Compound; Symmetry; Case; Method; Remark; Result; experiment
LiAg2Ge(110) slab; Fm-3m, No. 225; 9.1 Å thin film; LDA; -; vacuum work function 4.50 eV; -
Hf5NbC6(010) slab; C2/m, No. 12; 9.8 Å thin film; GGA-PBE; -; vacuum work function 3.33 eV; -
BiSeI; Pnma; (010) surface, 4.2 Å film; GGA-PBEsol; doubtful: it includes the strain energy of another functional's geometry; surface energy per unit area 0.24 J/m^2; -
ordered In0.5Al0.5P0.5As0.5(11-20) slab; P3m1, No. 156; 4.1 Å thin film; GGA-PBE; -; surface energy per unit area 0.42 J/m^2; -
ilmenite KSbO3(10-11) slab; -; 4.5 Å thin film; PBEsol+D3; -; VBM depth below vacuum 5.31 eV; -
Co2AgCu2; C2/m, No. 12; -; RPBE; -; calculated band gap 0.00 eV; -
Mg6TeSeO12; R-3; -; GGA-PBEsol; -; elastic Debye temperature θD 628.8 K; -
w-BN(11-20) slab; -; 5.1 Å thin film; HSE06@PBE; -; calculated minimum vertical band gap 5.426 eV; BN (hexagonal (h-BN), P63/mmc): smallest direct gap 6.45 eV (film, doped, 300 K, photocurrent excitation spectroscopy)
GaAs; -; (110) film, about 10 Å thick; LDA; -; VBM depth below vacuum 5.17 eV; -
ordered Si0.5Ge0.5(11-20) slab; R-3m, No. 166; 5.9 Å film with H-terminated surfaces; GGA-PBEsol; -; calculated minimum vertical band gap 1.403 eV; -
InGaScAlO6; R3, No. 146; -; RPBE; doubtful: it includes the strain energy of another functional's geometry; heat of formation -2.23 eV/atom; -
CoNiGeSi(001) slab; P2_1/m, No. 11; 17.5 Å thin film; GGA-PBEsol; -; vacuum work function 4.56 eV; -
GeSi5; P3m1, No. 156; indium on the silicon site (site 4 of 10), dopant: In, 10%; GGA-PBE; -; "a-axis lattice constant 3.907 Å; c-axis lattice parameter 19.95 Å; mean dopant-site bond length (CN = 4) 2.623 Å; per-atom volume change ΔV/V0 4.643 %"; -
InAlO3; R32; neutral F interstitial, 40-atom cell; PBEsol+D3; -; "total spin magnetic moment of the cell 1 Bohr magnetons; max. atomic spin moment ms 0.673 Bohr magnetons"; -
CdTlIn3As4Se; R3m, No. 160; -; MACE-MPA-0+D3(BJ) (machine-learned potential); -; "stiffness matrix element C44 13.96 GPa; highest phonon frequency at q = 0 for the cell used in the calculation 224.8 cm^-1; mixing enthalpy with respect to R3m CdIn4As4Se and R3m CdTl4As4Se -4.122 meV atom⁻¹"; -
ordered W0.25Mo0.75N; P-3m1, No. 164; -; MACE-MPA-0 (machine-learned potential); -; B0 439 GPa; -